First-principles data

With PET-OMat-S (machine-learned potential), we obtain for tetragonal rubidium hexafluorocobaltate(III) (Rb<sub>3</sub>CoF<sub>6</sub>) in No. 139 a softest optical mode frequency at q = 0 (negative if unstable) of -109.1 1/cm. With GW (G0W0@PBE), we obtain for wurtzite ZnO in P63mc a theoretical E<sub>g</sub>^dir of 1.966 eV. Experiment gives it a band gap of 3.37 eV (powder, 10 K, photoluminescence). Calculations on monoclinic AlB<sub>4</sub>N<sub>3</sub>As<sub>2</sub> in No. 8 with GFN1-xTB (tight binding) (remark: doubtful: it relaxed to a cell whose proportions differ from the given one's by over 8%) yield a direction-averaged hole mass m<sub>h</sub> (harmonic mean) of 0.732 mₑ. Calculations on SnGe in P3m1 (-2.4% uniaxial strain along [0001]) with DFT (PBEsol) yield a mean lateral strain ε<sub>lat</sub> of 0.584 %.